Computed values

Crystal; Space group; System; Method; Result; experimental value
rhombohedral YAlH6; #166; -; HSE; "calculated min. direct gap 3.77 eV; crystallographic density D_x 3.02 g/cm^3; ΔE vs. competing phases 41 meV atom⁻¹"; -
cubic NaMgBi; #216; -; r²SCAN; cell volume per atom 29.6 Å³ per atom; -
rhombohedral SrTi2SnO6; #160; -; HSE; calculated bandgap 2.57 eV; -
spinel ZnCr2S4; -; -; r2SCAN+rVV10; net magnetization 0.86 μB per atom; saturation moment per atom 0.8571 μB (single crystal, in a saturating field, 1.5 K, pulsed-field magnetisation)
KNaTe2; Pmma; -; r2SCAN+rVV10; net magnetization 0.00 μB per atom; -
MnV4N5; C2; -; r²SCAN; cell volume per atom 8.5 Å³ per atom; -
hexagonal NaNbSe2; #194; -; r²SCAN; formation energy from the elements -1.20 eV per atom; -
rhombohedral BaZn(CO3)2; #167; -; GGA-PBE; net magnetization 0.00 μB per atom; -
CrO2Cl2; P21; -; HSE; calculated min. direct gap 3.50 eV; -
monoclinic Cu2Fe2TeS3; #5; -; GGA-PBEsol; "largest atomic magnetic moment 2.51 μ_B; magnetic polarization J 0.00 T; spin polarization ratio at the Fermi energy (absolute value) 0.0 %; min(E_non-FM) − E_FM -137 meV per magnetic atom"; -
monoclinic Y2MnTiO6; #14; -; r2SCAN+U; net magnetization 0.00 μB per atom; -
orthorhombic Cs3NbIn2Sn3; #63; -; r²SCAN; formation energy from the elements -0.19 eV per atom; -
trigonal Ni4Mn5F18; #150; transition: Curie; r2SCAN+U fit to orders, Monte Carlo; Curie temperature T_C by total-energy mapping 87 K; -
monoclinic NaLiCr2F6; #7; -; r²SCAN; "crystallographic density D_x 3.34 g/cm^3; cohesive energy 4.30 eV per atom"; -
tetragonal KInTe2; #119; -; HSEsol; "calculated min. direct gap 1.63 eV; crystallographic density D_x 4.80 g/cm^3; ΔE vs. competing phases 58 meV atom⁻¹"; -
Fe3Cr8S16; P-4m2; -; r²SCAN; net magnetization 0.37 μB per atom; -